r²SCAN run on Ta4V2Si5 [C2/c], Ge substituting for Si (next to 3 Si, 5 Ta and 2 V), 1 in 20 finished: a = 9.272 Å, lattice parameter b = 16.38 Å, c = 4.963 Å, mean distance between the dopant and its 10 nearest neighbours = 2.672 Å, volume change per atom = 0.339 %
AM05 run on Ca3Cu4Si2(010) surface [No. 12], 4.0 Å film finished: electron work function = 2.44 eV
GGA-PBEsol run on LaScTiIr2(100) surface [No. 119], 6.4 Å film finished: density of states within about 0.2 eV of the Fermi energy = 0.873 states/eV per atom
GGA-PBEsol run on Ag2GeS3 [Cm] finished: volume = 21.6 A^3/atom [experiment: Ag2GeS3 (Cmc21): volume = 22.06 Å³/atom (diffraction)]
r²SCAN run on TaNbC2 [No. 157], neutral Nb interstitial (Nb_{i}), 36-atom cell finished: density of states within about 0.4 eV of the Fermi energy = 0.454 states/eV per atom
r²SCAN run on Mg2GeSe4 [No. 121] finished: volume = 27.6 A^3/atom
HSEsol run on MnRhTe(110) surface [No. 216], 10.7 Å film finished: electron work function = 4.61 eV
GGA-PBEsol run on rubidium metavanadate(010) surface [No. 57], 22.6 Å film finished: specific surface energy = 0.22 J/m2
HSE12 run on MgAg3Zn3(10-10) surface [No. 176], 13.0 Å film finished: density of states within about 0.2 eV of the Fermi energy = 0.239 states/eV per atom
DFT-LDA run on Sc4Pt2Ag(0001) surface [No. 166], 22.2 Å film (remark: doubtful: it includes the strain energy of another functional's geometry) finished: specific surface energy = 1.35 J/m2
r²SCAN run on NiHfAs2, (001) film, about 13 Å thick (on the ordered crystal's own axes) finished: electron work function = 4.74 eV
SCAN run on Sn4Ge3 [P1], neutral Ge vacancy (site 6 of 6), 28-atom cell finished: density of states within about 0.4 eV of the Fermi energy = 0.286 states/eV per atom
HSE run on LaYZn2In2 [P-3m1], (11-20) surface, 7.0 Å film finished: computed energy gap = 0.00 eV
r²SCAN run on V2CoOs [No. 123] finished: volume = 12.9 A^3/atom
r2SCAN+D3(BJ)-ATM run on palmierite-type Ba3Nb2O8, As replacing O (As_{O}) (2-fold site), 1 in 16 finished: net spin magnetic moment per cell = 1 μ_B, largest single-site spin moment (m_max) = 0.405 μ_B
vdW-DF-C09 run on Ca2LaIn9 [P4/mmm] finished: density of states within about 0.4 eV of the Fermi energy = 0.508 states/eV per atom
GGA-PBEsol run on Hf5Co4Pd [No. 123] finished: E_f = -0.43 eV per atom
HISS run on ZrAg5(110) surface [No. 123], 4.1 Å film finished: electron work function = 3.91 eV
r²SCAN run on chalcopyrite copper aluminum disulfide finished: computed largest gap near EF = 2.294 eV, computed ε(lowest unoccupied) − ε(highest occupied) = 2.294 eV [experiment: band gap = 3.49 eV (300 K, optical)]
HSE run on Fe4Co3 [R-3m] finished: magnetic moment per atom = 2.50 μ_B/atom
SevenNet-l3i5+D3(BJ) (machine-learned potential) run on In6P3As2Sb [No. 1], Te replacing As (Te_{As}), 1 in 6 finished: substitution energy E_sub = 0.10 eV
HSE06+D3(BJ) run on HfZrVS6 [R3], sheet, 1 layer (remark: doubtful: it includes the strain energy of another functional's geometry) finished: E_f = -1.43 eV per atom
GGA-PBEsol run on AuSn4Sb [C2/c], (001) surface, 8.8 Å film finished: average distance from each atom to its closest neighbor = 2.813 Å, film thickness (nucleus to nucleus) = 7.112 Å, closest atom–atom distance = 2.701 Å
AM05 run on Pb4Se3Te [No. 139], neutral Pb on the Se site (Pb_{Se}) (site 2 of 2), 40-atom cell, from the pure elements (remark: doubtful: it includes the strain energy of another functional's geometry) finished: ΔEf = 2.49 eV
r²SCAN run on Ti4GaC2As(11-20) surface [No. 187], 6.2 Å film finished: specific surface energy = 2.19 J/m2
HSE12 run on ZrTaSn2Se8 [P2/m] finished: computed energy gap = 0.00 eV
HSE run on Bi2Sb2Te3(11-20) surface [No. 166], 10.9 Å film finished: electron work function = 4.49 eV
HISS run on SrAs [P-6m2] finished: computed largest gap near EF = 0.834 eV, computed ε(lowest unoccupied) − ε(highest occupied) = 0.834 eV
optB88-vdW run on barium nickelate [No. 186], Ir replacing Ni (Ir_{Ni}), 1 in 6 finished: net spin magnetic moment per cell = 0.999 μ_B, largest single-site spin moment (m_max) = 0.624 μ_B
GGA-PBEsol run on Ti2WCu [No. 123], neutral vacant Cu site (Va_{Cu}), 32-atom cell finished: density of states within about 0.4 eV of the Fermi energy = 0.979 states/eV per atom
r²SCAN run on KBaVF6 [No. 156], neutral Cu interstitial defect (Cu_{i}), 27-atom cell finished: maximum atomic displacement in the host lattice = 0.216 Å
DD-RSH-CAM run on AlBNP [No. 156] finished: computed energy gap = 2.25 eV